cubic Ag4(SO4)Te in #198 / r2SCAN / cell volume per atom 16.7 Å³/atom
SrBeF4 in Cmcm, (010) surface / r2SCAN / surface energy γ 0.46 J m⁻²
orthorhombic KAgSnTe2 (101) in #62 / r²SCAN+rVV10 / surface energy γ 0.29 J m⁻²
anti-bixbyite Be3N2 / HSE06 / calculated smallest valence-to-conduction band separation at the same k-point 4.57 eV; vs experiment: Be3N2 (Ia-3): band gap = 3.8 eV (film, ellipsometry)
rhombohedral ordered PdIn0.25Ga0.75 in #146 / r2SCAN / cell volume per atom 15.6 Å³/atom
monoclinic ordered Ga0.25Al0.75N in #8 / DD-r²SCANH with spin-orbit coupling / DD-r²SCANH Eg(min. direct) − Eg(fundamental) 0.00 eV
tetragonal Sc3Al2 in #136 / PBEsol / modulus of elasticity in shear 50 GPa / modulus of elasticity 123 GPa
orthorhombic CsBa3(CN2)(N3)F4 in #67 / G0W0@r²SCAN, before the exciton / calculated fundamental gap from G0W0 without electron–hole interaction 5.62 eV